Task: estimate the DFT (PBE) result for La₂Au₂GeIn (#156) (+2% uniaxial strain along [1-100]).
Answer: volume 25.6 Å³ per atom

Q: What does DFT-LDA give for SnGe₂C₃ (#9) (P1 order)?
A: The theoretical E_gap is 1.42 eV.

Q: What does GFN1-xTB (tight binding) give for WMoSSe3 (P3m1) (-3% biaxial strain in the (0001) plane)?
A: The volume is 17.8 Å³ per atom.

Task: estimate the PBE+D3(BJ) result for AuGaBr₄ (#12).
Answer: formation energy -0.63 eV atom⁻¹

Task: estimate the DFT (PBEsol) result for Cs₂SnCdCl₆ (#123) (at 8 GPa).
Answer: lattice constant a 5.065 Å, c-axis length 10.05 Å, calculated density 4.570 g/cm3, average distance from each atom to its closest neighbor 2.701 Å and average distance from the Cd site to its 6 nearest neighbors 2.502 Å

Q: What does PET-OMAD-S (machine-learned potential) give for Mg₂AsI (#160) (+3% biaxial strain in the (0001) plane)?
A: The frequency of the lowest Γ-point optical mode (negative values denote imaginary frequencies) is 37.54 cm-1.

Q: What does PBE+D3 give for Na2ZnSiO4 (C2221) (remark: doubtful)?
A: The directionally averaged hole effective mass (harmonic mean) is 3.550 m0.

Task: estimate the DFT (PBEsol) result for MoGeSi (#63) (-2% biaxial strain in the (010) plane).
Answer: D(E) averaged from about 0.2 eV below to about 0.2 eV above EF 0.159 states/eV per atom

Q: What does DFT (PBEsol) give for Pt2Mo-type VNi₂ (#71) (-1% uniaxial strain along [100])?
A: The D(E) averaged from about 0.2 eV below to about 0.2 eV above EF is 0.828 states/eV per atom, the mean Fermi speed is 3.611 10⁵ m/s, the elastic strain energy is 0.777 meV atom⁻¹ and the uniaxial tensile stress (negative in compression) is -2.389 GPa.

Q: What does HSE06 hybrid DFT give for ordered Mo₀.₅W₀.₅Se₁.₇₅Te₀.₂₅ (#156)?
A: The theoretical direct gap Eg,dir is 1.299 eV.

Q: What does DFT (PBEsol) give for wurtzite AlN (P63mc)?
A: The energy relative to zinc blende is -21.75 meV atom⁻¹.

Task: estimate the DFT-LDA result for GeBi₂Sb₂Te₇ (#156) (remark: doubtful: the gap is so narrow that the bands may be inverted).
Answer: directionally averaged hole effective mass (harmonic mean) 0.048 m0

Task: estimate the r2SCAN meta-GGA result for Ti₄CN₃ (#221) (at 2.5 GPa).
Answer: volume 9.5 Å³ per atom

Q: What does DFT (PBE) give for a sheet of Ga6Te3Se2S (+3% biaxial strain in its plane) (remark: doubtful)?
A: The IP is 5.59 eV.

Q: What does r2SCAN meta-GGA give for CuGaSn₂O₆ (#25) (remark: doubtful: it includes the strain energy of another functional's geometry)?
A: The formation energy is -1.37 eV atom⁻¹.

In experiments on LaS (Fm-3m) at ambient pressure, the volume is 25.08 Å³/atom (diffraction).
Task: estimate the PET-OMat-S (machine-learned potential) result for rock-salt LaS (Fm-3m) (at 1.5 GPa).
Answer: volume 24.9 Å³ per atom

Task: estimate the DFT (PBE) result for MnPt₆Ni₅ (#123) (-1% biaxial strain in the (001) plane).
Answer: volume 13.5 Å³ per atom

Q: What does PBE+U give for AgNiPO4 (Pnma)?
A: The highest spin magnetic moment among all atomic sites is 1.830 μ_B.

Q: What does PET-OMAD-S (machine-learned potential) give for ordered YAlGe₀.₅Si₀.₅ (#12) (+1.5% biaxial strain in the (100) plane)?
A: The elastic strain energy is 5.842 meV atom⁻¹ and the mean biaxial stress (tension positive) is 3.028 GPa.

Task: estimate the PET-OMAD-S (machine-learned potential) result for delta-WN (#187) (-2.25% biaxial strain in the (0001) plane) (remark: without LO-TO splitting).
Answer: highest optical phonon frequency at Γ 453 cm-1

Q: What does DFT (PBEsol) give for a sheet of InGaS2 (remark: doubtful)?
A: The IP is 6.18 eV.

Task: estimate the PET-OMat-S (machine-learned potential) result for TaNi3Cu3Ga (Pmmm) (-2.4% uniaxial strain along [100], other dimensions held).
Answer: elastic strain energy 4.654 meV atom⁻¹ and uniaxial tensile stress (negative in compression) -5.033 GPa

Q: What does PBE+D3(BJ) give for GaAlP2 (P3m1) (+1% uniaxial strain along [0001])?
A: The volume is 20.4 Å³ per atom.

Q: What does DFT (PBE) give for ordered Cs₀.₅Na₀.₅Cd₄Bi₃ (#47) (-0.75% biaxial strain in the (001) plane)?
A: The lattice constant a is 4.872 Å, the cell length b is 9.708 Å, the c-axis length is 11.31 Å, the calculated density is 7.167 g/cm3, the average distance from each atom to its closest neighbor is 3.135 Å and the smallest first-neighbour distance of cesium is 3.991 Å.

Task: estimate the GFN1-xTB (tight binding) result for SnGe6Pb (P3m1) (remark: without LO-TO splitting).
Answer: highest optical phonon frequency at Γ 214 cm-1

Q: What does PET-OMat-S (machine-learned potential) give for zinc-blende CdS (#216) (+1.5% uniaxial strain along [111])?
A: The frequency of the lowest Γ-point optical mode (negative values denote imaginary frequencies) is 212.7 cm-1.

Q: What does DFT-LDA give for Hf₂WTiO₈ (#35) (remark: doubtful: it includes the strain energy of another functional's geometry)?
A: The formation energy is -3.27 eV atom⁻¹.

Q: What does SCAN give for Pb₃Nb₂SnO₉ (#8) (remark: doubtful)?
A: The directionally averaged hole effective mass (harmonic mean) is 2.684 m0.

Q: What does DFT (PBEsol) give for NbAsP (Cm) (at 12 GPa) (remark: doubtful: the average over energy may be far from the value at the Fermi level itself, and can even change the other way)?
A: The D(E) averaged from about 0.4 eV below to about 0.4 eV above EF is 0.146 states/eV per atom.

Task: estimate the AM05 result for ordered Ga₀.₇₅Al₀.₂₅P₀.₅Sb₀.₅ (#25).
Answer: theoretical E_gap 0.28 eV

Task: estimate the r2SCAN meta-GGA result for ordered Sn₀.₂₅Ge₀.₇₅Se (#12) (+0.5% biaxial strain in the (001) plane).
Answer: first-shell Sn bond distance (max.) 2.957 Å and εzz (z normal to the (001) plane) -0.279 %

Task: estimate the SevenNet-l3i5 (machine-learned potential) result for B2 W₀.₅Mo₀.₅ (remark: without LO-TO splitting).
Answer: highest optical phonon frequency at Γ 109 cm-1